DFT results

With r2SCAN+U, we obtain for bunsenite (nickel oxide) a 1D u_rms(Ni) at 298 K of 0.059 Å and a 1D u_rms(O) at 298 K of 0.068 Å.
Calculations on Li2OHI (Pnma, No. 62) with r2SCAN yield an upper limit of the phonon spectrum of 3700 cm-1, an ω_LO,max at Γ of 3700 cm-1, a DOS-weighted average phonon frequency ω_av of 558 cm-1, a Debye temperature from the mean lattice vibrational frequency of 1071 K, a maximum phonon gap width Δω_max of 2895 cm-1 and a zero-point energy correction of 103.8 meV atom⁻¹.
With r2SCAN, we obtain for GaZnAgF6 (P-31c, No. 163) an atomic volume of 13.6 Å³ per atom.
Calculations on valence-band holes in fluorite calcium fluoride with PBEsol on HSE06 bands (remark: The power factor isn't converged with the carriers' mesh of wavevectors; At their thermal speed the carriers would travel less than 0.5 nm between collisions, so transport in bands, which the calculation assumes, doesn't hold) yield a total DOS mass m_d* at room temperature of 7.3 m_e, a 300 K effective density of states of the band of 49 ×10¹⁹ per cm³, a modelled thermopower at room temperature for a carrier density of 1 × 10¹⁸ cm⁻³ of 690 μV/K, a PF_max (model, 300 K) of 6.0 μW/(cm K²), a high-frequency relative permittivity of 2.10 and a total dielectric constant (electronic + ionic) of 8.3.
With r2SCAN + spin-orbit coupling, we obtain for holes in Mg3MoO6 (R-3) (remark: The holes are so heavy that they may hop rather than move in bands, which the calculation assumes) a peak τ-scaled power factor σS²/τ at room temperature of 14 ×10¹⁰ W/(m K² s), a peak τ-scaled power factor σS²/τ at 600 K of 18 ×10¹⁰ W/(m K² s) and a peak τ-scaled power factor σS²/τ at 900 K of 20 ×10¹⁰ W/(m K² s).
Calculations on PtFeNa4O6 (C2, No. 5) (T = 300 K) with r2SCAN+U yield a lattice thermal conductivity (k_L) of 5.2 W/(m·K), an isotopically pure lattice thermal conductivity of 5.2 W/(m·K), a lattice thermal conductivity at a grain size of 100 nm of 3.8 W/(m·K), a lattice thermal diffusivity (D_lat) of 1.7 mm²/s, a ρc_v of 3.05 MJ/(m³ K) and an anharmonic phonon line width in % of frequency (heat-capacity-weighted average) of 2.1.
Calculations on Na5Sm4Si4O16F (I-4) with r2SCAN yield a nearest-neighbour Si–O distance of 1.62 Å, a nearest-neighbour Sm–O distance of 2.32 Å, a nearest-neighbour Na–O distance of 2.40 Å and a nearest-neighbour Sm–F distance of 2.56 Å.
Calculations on conduction-band electrons in BiDyBa2O6 (Fm-3m, No. 225) with HSE06 yield a max. power factor/τ (Seebeck magnitude ≥ 100 μV/K, T = 300 K) of 9.3 ×10¹⁰ W/(m K² s).
With r2SCAN, we obtain for ZnAgPS4 (I-4, No. 82) a Δa/a (%) per 1% ΔV/V of 0.44 and a percentage lattice strain Δc/c at 1% volume dilatation of 0.12.
With HSE06 + spin-orbit coupling, we obtain for Pt2Li5H9 (I4/mcm, No. 140) a σ/τ (undoped, 600 K) of 0.0029 ×10¹⁸ per Ω m s and a σ/τ (undoped, 900 K) of 0.061 ×10¹⁸ per Ω m s.
Calculations on IrZnMg2O6 (R3, No. 146) with r2SCAN yield a spontaneous polarization of 82.8 μC/cm², a barrier height for polarisation switching, upper bound of 92.2 meV atom⁻¹, an upper bound to the double-well depth of the polar distortion of 56.8 meV atom⁻¹, an ideal polarisation reversal field (upper limit) of 84.4 MV/cm and a nonpolar reference energy per atom above the polar state of 56.8 meV atom⁻¹.
Calculations on ScCuOSe (P4/nmm, No. 129) with r2SCAN yield a constant-volume specific heat (Cv, 298 K) of 0.429 J g⁻¹ K⁻¹.
With r2SCAN, we obtain for Y2Ba2O5 (C2/m, No. 12) a high-frequency relative permittivity of 3.91, an ionic permittivity of 12.7, an index of refraction of 1.98, a linear birefringence of 0.022, a normal-incidence reflectance below the band gap of 0.108 and an electronic polarisability of 18.4 Å³ per formula unit.
With r2SCAN + spin-orbit coupling, we obtain for holes in Mg2GeS4 (Pnma) a thermopower at 900 K for a doping level of 1e+18 cm⁻³ of 776 μV/K, a thermopower at 900 K for a doping level of 1e+19 cm⁻³ of 578 μV/K, a thermopower at 900 K for a doping level of 1e+20 cm⁻³ of 382 μV/K and a thermopower at 900 K for a doping level of 1e+21 cm⁻³ of 195 μV/K.
With PBEsol + spin-orbit coupling, we obtain for HfTi2O (Cmmm) a phonon energy ħω below which 50% of the resistivity ρ(77 K) arises of 18 meV.
Calculations on CuBa2O2F2 (I4/mmm, No. 139) (T = 300 K) with r2SCAN yield a frequency at which the normalised accumulated lattice thermal conductivity reaches 50% of 73 cm-1 and a frequency at which the normalised accumulated lattice thermal conductivity reaches 90% of 271 cm-1.
Calculations on Ba2CoSi2O7 (C2/c) (at 300 K) with r2SCAN+U yield a frequency at which the normalised accumulated lattice thermal conductivity reaches 50% of 47 cm-1 and a frequency at which the normalised accumulated lattice thermal conductivity reaches 90% of 149 cm-1.
Calculations on SnZnTeO6 (P321, No. 150) (T = 300 K) with r2SCAN yield a cubic-to-harmonic force ratio in percent at classical thermal displacements of 13, a 100 × τ_4ph⁻¹/τ_total⁻¹ for heat-carrying modes of 8 and a Wigner coherence term as a percentage of total κ_L of 7.
With r2SCAN, we obtain for Nd3Si2O8Cl (Pnma, No. 62) (T = 600 K) a lattice thermal conductivity along the a axis within a single 100 nm grain of 2.1 W/(m·K), a lattice thermal conductivity along the b axis within a single 100 nm grain of 1.6 W/(m·K) and a κ_L along c in a single 100 nm grain of 1.9 W/(m·K).
Calculations on electrons in BiMg2InO6 (R3) with HSE06 + spin-orbit coupling yield a thermopower at 600 K for a doping level of 1e+18 cm⁻³ of -451 μV/K, a thermopower at 600 K for a doping level of 1e+19 cm⁻³ of -257 μV/K and a thermopower at 600 K for a doping level of 1e+20 cm⁻³ of -97 μV/K.
With r2SCAN+rVV10 and r2SCAN, we obtain for lithium yttrium borohydride (LiY(BH4)4) (P-42m, No. 111) a position of the strongest infrared absorption band of 2354 cm-1, a maximum IR mode intensity of 682 km/mol, an IR intensity summed over all modes of 5349 km/mol and a highest LO frequency of the IR-active modes of 2579 cm-1.
With r2SCAN, we obtain for FeSi-type ZrSb a ρ(300 K) of 23.0 μΩ·cm.
With PBEsol + spin-orbit coupling, we obtain for SnAlHf4C2 (P-6m2, No. 187) an electrical resistivity along the a axis at room temperature of 14 μΩ·cm and a resistivity parallel to c at room temperature of 30 μΩ·cm.
Calculations on ZnGa2GeN4 (I-42m) with r2SCAN yield an elastic modulus c11 of 279 GPa, an elastic modulus c12 of 147 GPa, an elastic modulus c13 of 153 GPa, an elastic modulus c33 of 275 GPa, an elastic modulus c44 of 156 GPa and an elastic modulus c66 of 151 GPa.
Calculations on CrMnY2O6 (P21/c, No. 14) with r2SCAN+U yield a formation energy from the elements of -3.13 eV per atom.
Calculations on Pr3Au3Sb4 (I-43d) with r2SCAN+rVV10 (remark: without LO-TO splitting) yield a maximum zone-center phonon frequency (no LO-TO splitting) of 159 cm-1.
With r2SCAN, we obtain for SnBa2OF6 (Cc, No. 9) a largest component of the Pockels tensor of 1.04 pm/V, a (n³r)_max of 4.34 pm/V and a highest n³r normalized by the relative permittivity in the field direction of 0.41 pm/V.
With r2SCAN, we obtain for yttrium orthoaluminate (YAlO3) (Pmc21, No. 26) a high-frequency relative permittivity of 3.70, an ionic permittivity of 9.66, an index of refraction of 1.92, a linear birefringence of 0.046, a normal-incidence reflectance below the band gap of 0.100 and an electronic polarisability of 6.19 Å³ per formula unit. As measured, YAlO3 (Pnma) has a refractive index of 1.938 (at 589 nm) and a size of the birefringence of 0.017 (single crystal, at 589 nm). As measured, YAlO3 (orthorhombic distorted perovskite (Pbnm), Pnma) has an electronic permittivity of 3.625 (single crystal, along b, 300 K, spectroscopic ellipsometry).
Calculations on conduction-band electrons in YTOS (Y2Ti2O5S2) (I4/mmm, No. 139) with r2SCAN + spin-orbit coupling (remark: The undoped crystal's own electrons and holes change the coefficient by 10 μV/K or more up to 10¹⁸ per cm³ at 900 K, and the second set's often at heavier doping and lower temperature too. Those values hang on the gap, and on giving electrons and holes the same relaxation time. r2SCAN usually makes a gap too narrow. HSE06 gives these bands a gap of 1.91 eV) yield a thermopower at 900 K for a doping level of 1e+18 cm⁻³ of -600 μV/K, a thermopower at 900 K for a doping level of 1e+19 cm⁻³ of -473 μV/K, a thermopower at 900 K for a doping level of 1e+20 cm⁻³ of -276 μV/K and a thermopower at 900 K for a doping level of 1e+21 cm⁻³ of -91 μV/K.
Calculations on beta-zirconium nitride chloride (T = 300 K) with r2SCAN+rVV10 yield a median phonon group velocity (heat-carrying modes, minimum-κ direction) of 1.7 km/s and a median lifetime of the phonons responsible for heat conduction along the hardest heat-flow direction of 69 ps.
With r2SCAN, we obtain for RuCuBaO5 (P-1, No. 2) (remark: has imaginary modes; without LO-TO splitting) a maximum zone-center phonon frequency (no LO-TO splitting) of 690 cm-1.
With r2SCAN, we obtain for Sc4C3 (I-43d) a specific heat (300 K) of 0.645 J g⁻¹ K⁻¹.